C3H5N2NaO4S (P21/c): calculated and measured properties

Volume: calculated: r²SCAN+rVV10 9.97 Å³/atom | measured: 10.52 Å³/atom (298 K, diffraction)